DFT results

## Cd$_2$SnGeP$_4$ (I$\bar{4}$)
r2SCAN results
bulk modulus: 69 GPa

## La2IrPd3Ge4 (P4mm)
r2SCAN results
bulk modulus: 127 GPa

## MnNi$_7$ (Fm$\bar{3}$m)
r2SCAN results
bulk modulus: 205 GPa

## La$_3$Fe$_5$O$_{12}$ (Ia$\bar{3}$d)
r2SCAN results
bulk modulus: 151 GPa

## anti-bixbyite magnesium nitride
r2SCAN results
bulk modulus: 119 GPa

## Fe$_3$AlSi$_2$ (P6/mmm)
r2SCAN results
bulk modulus: 148 GPa

## scheelite-type hafnium germanate
r2SCAN results
bulk modulus: 238 GPa
lab value: bulk modulus 242 GPa (high-pressure angle-dispersive powder X-ray diffraction)

## Ti4O (Pmmm)
r2SCAN results
bulk modulus: 145 GPa

## NiPtSn$_4$ (P4/mmm)
r2SCAN results
bulk modulus: 99 GPa

## Hf$_4$AlC$_3$ (P6$_3$/mmc)
r2SCAN results
bulk modulus: 178 GPa

## TiTa$_2$Nb$_2$ (C2/m)
r2SCAN results
bulk modulus: 171 GPa

## Pr$_2$NbO$_4$(AsO$_4$) (I$\bar{4}$m2)
r2SCAN results
bulk modulus: 123 GPa

## Nb$_6$RuZn (Pm$\bar{3}$)
r2SCAN results
bulk modulus: 195 GPa

## La6Sn3N2 (I4/mmm)
r2SCAN results
bulk modulus: 57 GPa

## tetragonal perovskite cesium lead iodide dibromide (P4/mbm)
r2SCAN+rVV10 results
bulk modulus: 21 GPa

## calcium iridate (CaIrO$_3$) (Cmcm)
r2SCAN results
bulk modulus: 180 GPa
lab value: bulk modulus 180.2 GPa (powder, in situ x-ray diffraction under pressure)

## PdCu$_3$Ga$_8$ (Pm$\bar{3}$m)
r2SCAN results
bulk modulus: 96 GPa

## Sc$_2$AsS (R$\bar{3}$m)
LDA results
bulk modulus: 107 GPa

## CaPtCu$_4$ (P$\bar{6}$m2)
r2SCAN results
bulk modulus: 120 GPa

## In$_{27}$AsP$_{26}$ (F$\bar{4}$3m)
r2SCAN+rVV10 results
bulk modulus: 70 GPa

## Ca$_2$CuIn$_3$ (Cm)
r2SCAN results
bulk modulus: 50 GPa

## Mn$_2$OsGe$_5$ (P$\bar{4}$n2)
r2SCAN results
bulk modulus: 98 GPa

## HfVSi (P4/nmm)
r2SCAN results
bulk modulus: 172 GPa

## VSn2 (Fddd)
PBEsol results
bulk modulus: 108 GPa